Within revPBE, rhombohedral GaLaO3 is found to have a theoretical bandgap of 3.41 eV. As measured, GaLaO3 (Pnma) has a band gap of 4.4 eV.

Within MS2, orthorhombic TiW2VSi4 (Pmm2, orthorhombic) is found to have an average DOS within approximately ±0.2 eV of the Fermi level of 0.545 states/eV per atom.

A two-dimensional structure of SnO2 was studied in GGA-PBEsol, where its conduction band minimum below the vacuum level equals 5.61 eV.

Within PET-OMat-S (machine-learned potential), hexagonal Ni6CSi2 (P-62m, hexagonal) is found to have a G_H of 83.23 GPa, an isotropic Young's modulus in the Voigt–Reuss–Hill (VRH) scheme of 221.5 GPa, a second-order elastic constant C11 of 309.3 GPa, a second-order elastic constant C12 of 154.2 GPa, a second-order elastic constant C13 of 191.7 GPa and a second-order elastic constant C33 of 267.5 GPa.

Sc6FeSb2 (P-62m) was studied in PET-OMAD-S (machine-learned potential), where its volume per atom equals 21.0 Å^3/atom. Experimentally, it has a volume of 21.81 Å³/atom (diffraction).

Within DFT-LDA, a sheet of W2Se3Te (+3.2% biaxial strain in its plane) (remark: doubtful) is found to have a VBM depth below vacuum of 4.93 eV.

Within CHGNet 0.3.0 (machine-learned potential), tetragonal TlAlH4 (I4/mcm, tetragonal) (+3% biaxial strain in the (001) plane) is found to have an elastic strain energy of 2.507 meV atom⁻¹ and an average in-plane stress (σ_xx + σ_yy)/2 (tensile > 0) of 1.056 GPa.

cubic VSi (Fm-3m, cubic) was studied in r²SCAN, where its volume per atom equals 14.4 Å^3/atom.

Within GGA-PBEsol, orthorhombic SnGeSi2O8 (Pmmm, orthorhombic) is found to have a lattice parameter a of 2.870 Å, a b-axis length of 6.191 Å, a c-axis length of 6.297 Å, a theoretical density of 5.573 g cm⁻³ and a mean nearest-neighbour (NN) spacing of 1.826 Å.

trigonal LaScO3 (P3m1, trigonal) was studied in WC, where its theoretical bandgap equals 3.42 eV. Measurements on LaScO3 (Pnma) find a band gap of 6.0 eV (onset of optical conductivity).

Within PBEsol+D3(BJ), tetragonal SrPbF4 (P4/nmm, tetragonal) (remark: doubtful: it includes the strain energy of another functional's geometry) is found to have an E_f of -3.04 eV atom⁻¹.

BN (P-6m2) (+1.6% biaxial strain in the (0001) plane, other dimensions held) was studied in GFN1-xTB (tight binding), where its theoretical lowest direct bandgap equals 3.850 eV. Measurements on BN (hexagonal (h-BN), P63/mmc) find a smallest direct gap of 6.4 eV (film, 300 K, photocurrent spectroscopy).